Experiment gives CuSbS2 (Pnma) a band gap of 1.4 eV (powder, diffuse reflectance). Within PBEsol, chalcostibite CuSbS2 (Pnma) is found to have a calculated widest gap near the Fermi level of 0.728 eV and a calculated gap between filled and empty levels of 0.728 eV. Within SCAN, NaH (Fm-3m) is found to have a calculated widest gap near the Fermi level of 4.365 eV and a calculated gap between filled and empty levels of 4.365 eV. the indium gallium aluminum phosphide InGaAl₂P₄ (R3m, #160) was studied in r²SCAN, where its calculated widest gap near the Fermi level equals 1.595 eV and its calculated gap between filled and empty levels equals 1.595 eV. As measured, Ga0.8In0.2As (alloy, F-43m) has a band gap of 1.13 eV (film, 300 K, direct; epitaxial single crystal on (100) GaAs, n = 1e17-1e18 cm-3, electroreflectance). Be at the Ga position in indium gallium arsenide InGa₄As₅ (I4̄, #82) (with 25% beryllium) was studied in PBE, where its calculated widest gap near the Fermi level equals 0.989 eV and its calculated gap between filled and empty levels equals 0.000 eV. A neutral P interstitial in NaCdP (P63mc) (24-atom cell) was studied in r2SCANh, where its calculated widest gap near the Fermi level equals 0.464 eV, its calculated gap between filled and empty levels equals 0.000 eV, its net spin moment of the cell equals 1 μB and its largest spin moment on one atom equals 0.152 μB. A neutral vacant O site (site 1 of 4) in cadmium molybdenum tungsten oxide Cd₂MoWO₈ (P2, #3) (periodic cell with 24 atoms) was studied in HSE06@PBE, where its calculated widest gap near the Fermi level equals 2.255 eV and its calculated gap between filled and empty levels equals 1.756 eV. A neutral interstitial H atom in yttrium indium aluminum oxide YIn₂AlO₆ (R3, #146) (periodic cell with 40 atoms) was studied in PBEsol, where its calculated widest gap near the Fermi level equals 2.384 eV and its calculated gap between filled and empty levels equals 0.000 eV. Within HSE06@PBE, the barium niobium oxide Ba₄Nb₂O₉ (P6₃/m, #176) is found to have a calculated widest gap near the Fermi level of 5.527 eV and a calculated gap between filled and empty levels of 5.527 eV. Li at the Mg position in magnesium cadmium mercury telluride MgCdHgTe₃ (P3m1, #156) (substitution level 1/4) was studied in PBEsol, where its calculated widest gap near the Fermi level equals 0.420 eV and its calculated gap between filled and empty levels equals 0.000 eV. Within PBEsol, Ca at the K position in KNiPS₄ (P4₂/mnm, #136) (substitution level 1/4) (remark: doubtful: the moment doesn't fit the electron count, so bands are partly filled on this k-mesh) is found to have a calculated widest gap near the Fermi level of 0.518 eV and a calculated gap between filled and empty levels of 0.000 eV. In the lab, N4Si3 (amorphous) shows a band gap of 5.0 eV (298 K). Within r²SCAN, β-N₄Si₃ is found to have a calculated widest gap near the Fermi level of 5.021 eV and a calculated gap between filled and empty levels of 5.021 eV. When P2Pd3S8 (P-3m1) is measured, the band gap is 2.0 eV (trigonal layered kagome, single crystal, optical transmittance). Within PBE+D3(BJ), P₂Pd₃S₈ (P3̄m1, #164) is found to have a calculated widest gap near the Fermi level of 1.383 eV and a calculated gap between filled and empty levels of 1.383 eV. Within HSE06, GeSb₂Te₄ (R3m, #160) is found to have a calculated widest gap near the Fermi level of 0.338 eV and a calculated gap between filled and empty levels of 0.338 eV. ZrGeO4 (I-4m2) was studied in PBE, where its calculated widest gap near the Fermi level equals 3.291 eV and its calculated gap between filled and empty levels equals 3.291 eV. A neutral vacant O site in lithium aluminum oxide LiAlO₂ (P4₁2₁2, #92) (periodic cell with 32 atoms) was studied in HSE06@PBE, where its calculated widest gap near the Fermi level equals 4.612 eV and its calculated gap between filled and empty levels equals 4.612 eV. the indium gallium sulfide InGa₃S₄ (P3m1, #156) was studied in PBE+D3(BJ), where its calculated widest gap near the Fermi level equals 1.224 eV and its calculated gap between filled and empty levels equals 1.224 eV. As at the Se position (site 3 of 5) in Mo₃S₃Se₅W (P3m1, #156) (with 20% arsenic) was studied in HSE06, where its calculated widest gap near the Fermi level equals 0.604 eV and its calculated gap between filled and empty levels equals 0.000 eV. In the lab, undoped InGaZnO4 (R-3m) shows a band gap of 3.5 eV (single crystal). Within LDA, a neutral vacant In site in indium gallium zinc oxide InGaZnO₄ (R3m, #160) (periodic cell with 28 atoms) is found to have a calculated widest gap near the Fermi level of 1.511 eV and a calculated gap between filled and empty levels of 0.000 eV. W substituting for Mo (next to 6 Se) in Mo2SSe3 (P3m1) (1 in 8) was studied in HSE06@PBE, where its calculated widest gap near the Fermi level equals 1.162 eV and its calculated gap between filled and empty levels equals 1.162 eV. Within HSE06, Bi at the Mn position in rubidium manganese sulfide Rb₂MnS₂ (Ibam, #72) (substitution level 1/6) (remark: not the ground state) is found to have a calculated widest gap near the Fermi level of 1.275 eV, a calculated gap between filled and empty levels of 1.275 eV, a net spin moment of the cell of 26 μB and a largest spin moment on one atom of 4.315 μB. Within PBE+D3(BJ), Se at the S position in Be₅O₄S (R3m, #160) (substitution level 1/4) is found to have a calculated widest gap near the Fermi level of 0.395 eV and a calculated gap between filled and empty levels of 0.395 eV. When undoped CdTe (phase not stated) is measured, the band gap is 1.5 eV (bulk crystal). As at the Te position in cadmium telluride CdTe (Imm2, #44) ((110)-oriented, in-plane biaxial strain of +1%, 1 of 16 sites doped) was studied in PBE, where its calculated widest gap near the Fermi level equals 0.551 eV and its calculated gap between filled and empty levels equals 0.000 eV. scheelite-type NaO₄Re was studied in HSEsol, where its calculated widest gap near the Fermi level equals 5.107 eV and its calculated gap between filled and empty levels equals 5.107 eV. Experiment gives undoped InSb (ZnS type, F-43m) a band gap of 0.17 eV (298 K). As at the Sb position in InSb-I (substitution level 1/16) was studied in B3LYP (remark: doubtful: the run may have ended in a false, metastable or unconverged electronic or spin state), where its calculated widest gap near the Fermi level equals 0.375 eV and its calculated gap between filled and empty levels equals 0.375 eV.